1. Pd3Ge4 (palladium germanide) (R-3m), (11-20) face, film 9.8 angstroms in thickness: GGA-PBEsol calculated Eg 0.00 eV
2. monoclinic wolframite-type CuO4W (P2/c), (001) face, film 5.0 angstroms in thickness: HSE06 (remark: not the ground state) calculated Eg 3.20 eV [lab value: CuO4W (phase not stated): band gap = 2.3 eV (approximate, n-type)]
3. Fe2Co5Ge (iron cobalt germanide) (Pbam), (100) face, film 9.7 angstroms in thickness: HSE06 calculated Eg 0.00 eV
4. IrNiSi (iridium nickel silicide) (P4/nmm), (001) face, film 11.9 angstroms in thickness: HSE06 calculated Eg 0.00 eV
5. Fe-Co-Ni compound FeCoNi3 (Cmcm): PBEsol+DMFT calculated Eg 0.00 eV
6. CsInBr3 (cesium indium bromide) (R-3), (10-10) face, film 7.0 angstroms in thickness: HISS calculated Eg 2.21 eV
7. ordered CdAs0.75P1.25 (P1): AM05 calculated Eg 1.37 eV
8. Sc-Ag-Zn-Ga compound Sc4Ag2ZnGa (R-3m): HISS calculated Eg 0.00 eV
9. Sc3Si (scandium silicide) (Pnma), (001) face, film 8.4 angstroms in thickness: HSE06 calculated Eg 0.00 eV
10. AuAsO4 (I-4), (100) surface, 15.1 Å film: HSE06 calculated Eg 3.38 eV
11. Ta2Cr (I4/mmm), (001) surface, 14.5 Å film: r²SCAN calculated Eg 0.00 eV
12. CsSrCl3 (P4/mbm), (100) surface, 3.9 Å film: r²SCAN calculated Eg 4.97 eV
13. TaTi2Sn2Se10 (C2/m): LDA calculated Eg 0.00 eV
14. As2Ga3In2N3 (Cm), (010) face, film 7.2 angstroms in thickness: HSE06 calculated Eg 1.54 eV
15. Mg-La-Y-Ag compound MgLaYAg (P4mm), (110) face, film 7.9 angstroms in thickness: HSE06 calculated Eg 0.00 eV
16. V-W-Cr compound V4W3Cr (P4/mmm), (110) face, film 4.3 angstroms in thickness: HSE06 calculated Eg 0.00 eV
17. F6SrTe (C2/m), (100) face, film 4.5 angstroms in thickness: GGA-PBEsol calculated Eg 3.83 eV
18. Ti-Cu compound TiCu2, slab model of the (10-10) surface, ~7 Å thick: GGA-PBEsol calculated Eg 0.00 eV
19. K2NiF6 (Fm-3m): HSE06 calculated Eg 4.75 eV
20. ZrTiN (zirconium titanium nitride) (C2/m), (001) face, film 19.7 angstroms in thickness: r2SCAN+SOC calculated Eg 0.00 eV
21. Hf2Mo3Si4 (P21/c), (100) surface, 12.5 Å film: r2SCAN+SOC calculated Eg 0.00 eV
22. Pd3CuZn (Cmcm), (001) surface, 4.0 Å film: HSE06 calculated Eg 0.00 eV
23. 1T-NbS2 (P-3m1): r2SCAN+rVV10 calculated Eg 0.00 eV [lab value: NbS2 (phase not stated): band gap = 0 eV (a metal, no gap)]
24. Sr2Cu3O5 (strontium copper oxide) (Cmmm), (100) face, film 7.8 angstroms in thickness: HISS calculated Eg 0.00 eV
25. Sr2PtH6 (strontium platinum hydride) (Cmce): HSE06 calculated Eg 2.15 eV
26. Ni-Au-In compound NiAu2In (I4/mmm), (100) face, film 4.0 angstroms in thickness: HISS calculated Eg 0.00 eV
27. Mg2Cd3Te5 (C2), (100) surface, 5.1 Å film: HSE06 calculated Eg 2.33 eV [lab value: Cd0.6Mg0.4Te (alloy, F-43m): band gap = 2.35 eV (film, 5 K)]
28. Cs2HgTe2 (cesium mercury telluride) (Ibam): HSE06 calculated Eg 2.23 eV
29. Pt-Au-Ag compound Pt2Au3Ag2 (C2/m): HSE03 calculated Eg 0.00 eV
30. Ti2In5 (P4/mbm), (100) surface, 5.0 Å film: HSEsol calculated Eg 0.00 eV [lab value: bulk Ti2In5 (P4/mbm): band gap = 0 eV (metallic, no gap)]
31. Hf3RhPd2Al3, (10-10) film, about 12 Å thick (on the ordered crystal's own axes), with Ag for the outermost Pd: HSE06 calculated Eg 0.00 eV
32. KAuO2 (potassium gold oxide) (Cmcm), (100) face, film 10.8 angstroms in thickness: GGA-PBEsol calculated Eg 0.90 eV